Computed values

At the GGA-PBEsol level, fcc cobalt metal shows a bulk modulus of 248 GPa. Experiment gives it a bulk modulus of 182 GPa (300 K).

At the MACE-MPA-0 (machine-learned potential) level, ScGa2AlO6 in Cm shows a bulk modulus of 136 GPa.

At the PET-OMAD-S (machine-learned potential) level, PtInTl in F-43m shows a bulk modulus of 88 GPa.

At the r²SCAN level, hexagonal mercuric sulfide in P63mc (initialized in form 1 of P63mc) shows a bulk modulus of 58 GPa. Experiment gives HgS (cinnabar) a bulk modulus of 19.4 GPa (isothermal, powder XRD).

According to GGA-PBEsol, rock-salt ScN in Fm-3m (on the lattice of HfN) has a bulk modulus of 192 GPa. Measurements on ScN (Fm-3m) find a bulk modulus of 221 GPa (powder, synchrotron XRD in a diamond anvil cell to 53.9 GPa).

According to PET-OMat-S (machine-learned potential), InAlSb2 in R3m (on the lattice of InGaSb2) has a bulk modulus of 43 GPa.

At the Stillinger-Weber (force field) level, Zn8S5Se3 in P3m1 shows a bulk modulus of 84 GPa.

At the SevenNet-l3i5 (machine-learned potential) level, tetragonal VPbO2Se in P4/mmm shows a bulk modulus of 73 GPa.

According to rigid-ion Morse (force field), orthorhombic GeZrO4 in Cmmm has a bulk modulus of 275 GPa. Measurements on GeZrO4 (I41/a) find a bulk modulus of 238 GPa (high-pressure angle-dispersive powder X-ray diffraction).

According to MACE-MPA-0 (machine-learned potential), InAlPBi in R3m has a bulk modulus of 53 GPa.

According to vdW-DF-cx, simple cubic elemental silicon has a bulk modulus of 96 GPa. As measured, Si (Fd-3m) has a bulk modulus of 98.8 GPa (300 K).

At the MACE-MPA-0 (machine-learned potential) level, tetragonal Ag3Ni3Sb2 in P4mm shows a bulk modulus of 96 GPa.

At the PET-OMat-S+D3(BJ) (machine-learned potential) level, In3GaTeSe3 in P3m1 shows a bulk modulus of 28 GPa.

According to r2SCAN+rVV10, α-SnO in P4/nmm has a bulk modulus of 46 GPa. In the lab, it shows a bulk modulus of 35 GPa (powder, energy-dispersive X-ray diffraction under pressure).

According to EAM (force field), tetragonal Ni2Pt3Co2Pd in P4mm has a bulk modulus of 209 GPa.

According to PET-OMat-S (machine-learned potential), tetragonal Ga2AsSb in P-4m2 has a bulk modulus of 50 GPa.

At the EAM (force field) level, hexagonal close-packed ruthenium metal shows a bulk modulus of 458 GPa. As measured, it has a bulk modulus of 320.8 GPa (300 K).

According to GGA-PBEsol, Ba2CaTi3O9 in Cmmm has a bulk modulus of 183 GPa.

According to PET-OMAD-S+D3(BJ) (machine-learned potential), trigonal TiSiC2 in P3m1 has a bulk modulus of 187 GPa.

At the MACE-MPA-0 (machine-learned potential) level, hexagonal BiCa3PAs2 in P-6m2 shows a bulk modulus of 36 GPa.

At the rigid-ion Morse (force field) level, rhombohedral zinc zirconate in R3c shows a bulk modulus of 180 GPa.

According to SevenNet-0 (machine-learned potential), dhcp aluminium in P63/mmc has a bulk modulus of 79 GPa. When Al (Fm-3m) is measured, the bulk modulus is 75.2 GPa (isothermal).

According to PET-MAD-S 1.6 (machine-learned potential), trigonal MoNbN2 in P-3m1 has a bulk modulus of 300 GPa.

According to SevenNet-0 (machine-learned potential), hexagonal Fe4MnNb in P63mc has a bulk modulus of 143 GPa.

According to PET-OMAD-S+D3(BJ) (machine-learned potential), trigonal Al3P2Sb in P3m1 has a bulk modulus of 73 GPa.

According to GGA-PBEsol, hexagonal Hg9Ni2K in P6/mmm (remark: doubtful: it relaxed to a cell whose proportions differ from the given one's by over 8%) has a bulk modulus of 80 GPa.

According to MACE-MPA-0 (machine-learned potential), ScBi2AlO6 in R3 has a bulk modulus of 43 GPa.

According to GFN1-xTB (tight binding), In7AlN8 in Cm has a bulk modulus of 79 GPa.

At the GGA-PBEsol level, Cr4C3N in Pm-3m (on the lattice of Nb4C3N) shows a bulk modulus of 63 GPa.

According to PET-OMat-S+D3(BJ) (machine-learned potential), Hg3SSeTe in P3m1 has a bulk modulus of 45 GPa.

At the PET-OMat-S (machine-learned potential) level, rhombohedral In2ClBr in R-3m shows a bulk modulus of 17 GPa.

At the PET-OMat-S (machine-learned potential) level, Zr2TiN3 in Immm shows a bulk modulus of 240 GPa.